Computed values

SOGGA11-X run on orthorhombic indium vanadate (Cmcm) finished: calculated smallest direct gap = 7.027 eV
vdW-DF3-opt2 run on orthorhombic boron monosulfide (Fmm2) finished: calculated smallest direct gap = 3.130 eV
HSE06 run on rhombohedral gallium sesquisulfide (R3̄c) finished: calculated smallest direct gap = 1.787 eV [lab value: Ga2S3 (Cc): band gap 3.2 eV]
HSE06 run on Ag2ScGaSSe3 (P1) finished: calculated smallest direct gap = 2.646 eV
HISS run on rhombohedral LuZnAsO (R3̄m) finished: calculated smallest direct gap = 1.449 eV
PBEsol run on LiYPtSn (F-43m) finished: calculated smallest direct gap = 1.405 eV
DD-RSH-CAM run on orthorhombic strontium trisulfide (Aea2), in the unit cell of BaS₃ finished: calculated smallest direct gap = 2.960 eV
AM05 run on BiSO (I4/mmm) finished: calculated smallest direct gap = 0.852 eV
r2SCAN run on monoclinic Cs₂Cd₂SPo₂ (C2/m), +1% strain applied along the [001] axis finished: calculated smallest direct gap = 1.457 eV
DD-r²SCANH run on layered hexagonal MgMoN₂, ε_biax = +4.5% in the (101̄0) plane, all other strains zero finished: calculated smallest direct gap = 2.078 eV
HSE06 run on rhombohedral ordered In₀.₇₅Ga₀.₂₅P (R3m) finished: calculated smallest direct gap = 1.285 eV [lab value: In0.75Ga0.25P (P63mc): band gap 1.6 eV (nanostructure, 10 K, photoluminescence assigned to band-to-band emission)]
HSE06 run on monoclinic ordered Ag₂Si₀.₅Ge₀.₅O₃ (Cm) finished: calculated smallest direct gap = 1.295 eV
evGW@r²SCAN run on trigonal RbGaAsH (P3m1), in the unit cell of RbAlAsH finished: calculated smallest direct gap = 2.241 eV
r²SCAN0 run on rhombohedral CaSc₂ZrO₆ (R3), [112̄0]–[0001] shear strain: +1.2% finished: calculated smallest direct gap = 7.331 eV
r2SCAN run on tetragonal Ag₂BiGaTe₄ (I4̄) finished: calculated smallest direct gap = 1.321 eV
sX-LDA run on cubic ZnAgRhH₆ (F4̄3m) finished: calculated smallest direct gap = 3.232 eV
r²SCAN0 run on orthorhombic LaInO3 (Pnma), -2.25% uniaxial strain along [100], other dimensions held finished: calculated smallest direct gap = 5.806 eV, energy relative to the unstrained cell = 5.896 meV/atom, uniaxial stress, positive in tension = -6.161 GPa
GW (G0W0 from HSE06) run on rhombohedral CaZn₃S₂Se₂ (R3m) finished: calculated smallest direct gap = 2.775 eV
r2SCAN run on trigonal PbZnSeTe (P3m1) finished: calculated smallest direct gap = 0.591 eV
rVV10 run on monoclinic divanadium pentasulfide (P2₁/m), under biaxial strain of +1% in the (001) plane (remark: doubtful: the gap is so narrow that the bands may be crossed or inverted) finished: calculated smallest direct gap = 0.094 eV
HSE06+D3(BJ) run on trigonal IrTeCl (P3m1) finished: calculated smallest direct gap = 2.471 eV
AM05 run on geikielite (magnesium metatitanate), -2.4% strain applied along the [11̄00] axis finished: calculated smallest direct gap = 3.595 eV [lab value: unstrained MgTiO3 (R-3): band gap 3.7 eV (298 K)]
evGW0@PBEsol run on tetragonal Na₂AlH₅ (P4/mmm) finished: calculated smallest direct gap = 4.873 eV
GW (G0W0 from HSE06) run on monoclinic ZrO2 (P21/c), -2.4% uniaxial strain along [010] finished: calculated smallest direct gap = 5.918 eV [lab value: unstrained ZrO2 (monoclinic, P21/c): smallest direct gap 5.3 eV (electron energy loss spectroscopy)]
HSE06 run on tetragonal Zn₂OS (I4̄2d), ε_biax = -3.6% in the (100) plane, all other strains zero finished: calculated smallest direct gap = 2.815 eV
HSE06+D3(BJ) run on rhombohedral indium monotelluride (R3m), ε_biax = -4.5% in the (0001) plane, all other strains zero finished: calculated smallest direct gap = 1.764 eV, energy relative to the unstrained cell = 37.65 meV/atom, mean in-plane stress, positive in tension = -4.413 GPa [lab value: unstrained InTe (tetragonal TlSe-type, I4/mcm): band gap 0.4 eV (77 K, scanning tunnelling spectroscopy)]
HSE06+D3 run on trigonal MoCl₆ (P3̄1m), under an applied pressure of 0.5 GPa finished: calculated smallest direct gap = 1.977 eV
PBE0-1/3 run on KScSeTe (R3m) finished: calculated smallest direct gap = 3.683 eV
r2SCAN run on trigonal Al₃PBi₂ (P3m1), in the unit cell of Al₃PSb₂ (remark: doubtful: the gap is so narrow that the bands may be crossed or inverted) finished: calculated smallest direct gap = 0.069 eV
AM05 run on cubic cuprous nitride, +1.5% strain applied along the [111] axis (remark: doubtful: the gap is so narrow that the bands may be crossed or inverted) finished: calculated smallest direct gap = 0.508 eV [lab value: Cu3N (cubic anti-ReO3, Pm-3m): smallest direct gap 1.68 eV (film, 300 K, FTIR transmission and reflection)]
rev-vdW-DF2 run on trigonal Li₂H₆PtO₆ (P3̄), under biaxial strain of -1.5% in the (0001) plane finished: calculated smallest direct gap = 2.811 eV
rVV10 run on InSbCl6 (P312) finished: calculated smallest direct gap = 2.931 eV